Simulation summary

## LiAgF2 in Pmn21, (100) facet, 6.3 Å thick film
rSCAN results
electron affinity: 4.48 eV

## As2Se3, sheet
LDA results
remark: doubtful: it relaxed to a cell whose proportions differ from the given one's by over 8%
electron affinity: 3.80 eV

## GeSiN2O in Cm, (010) facet, 7.5 Å thick film
HSEsol results
electron affinity: 4.38 eV

## InGa2PSb2 in Imm2, (010) facet, 8.6 Å thick film
WC results
electron affinity: 4.33 eV

## In3Al2PAs4 in Cm, (010) facet, 6.3 Å thick film
HSE03 results
electron affinity: 4.51 eV

## AlGaN2 in P-4m2, (100) facet, 4.7 Å thick film
PBE+D3(BJ) results
electron affinity: 3.91 eV

## SnSiO4 in Cmmm, (010) facet, 12.9 Å thick film
r²SCAN results
electron affinity: 5.37 eV

## α-RbAlF4 in P4/mbm, (100) surface, 10.4 Å film
r²SCAN results
electron affinity: 0.94 eV

## β-gallia, (100) facet, 17.7 Å thick film
LDA results
electron affinity: 4.92 eV
observed: electron affinity 4 eV (single crystal, (100) face, photoemission spectroscopy)

## Ga4AlAs5 in Cm, (010) facet, 8.2 Å thick film
GGA-PBE results
electron affinity: 3.95 eV

## MgCdSe2 in R3m, (11-20) facet, 8.6 Å thick film
PBE+D3(BJ) results
electron affinity: 4.00 eV

## trigonal Te in P3121, (0001) surface, 18.0 Å film
BLYP results
electron affinity: 4.75 eV
observed: Te (P3121): electron affinity 4.44 eV (298 K)

## wurtzite aluminum arsenide, (11-20) facet, 4.0 Å thick film
GGA-PBEsol results
electron affinity: 3.78 eV
observed: AlAs (F-43m): electron affinity 3.5 eV (300 K)

## HfNF in Pmn21, (100) surface, 5.0 Å film
HSEsol results
electron affinity: 3.44 eV

## ScSbSeTe2 in R3m, freestanding sheet, 1 layer thick
rVV10 results
remark: doubtful
electron affinity: 4.27 eV

## In2SeS in R3m, freestanding sheet, 2-layer slab
LDA results
remark: doubtful
electron affinity: 5.18 eV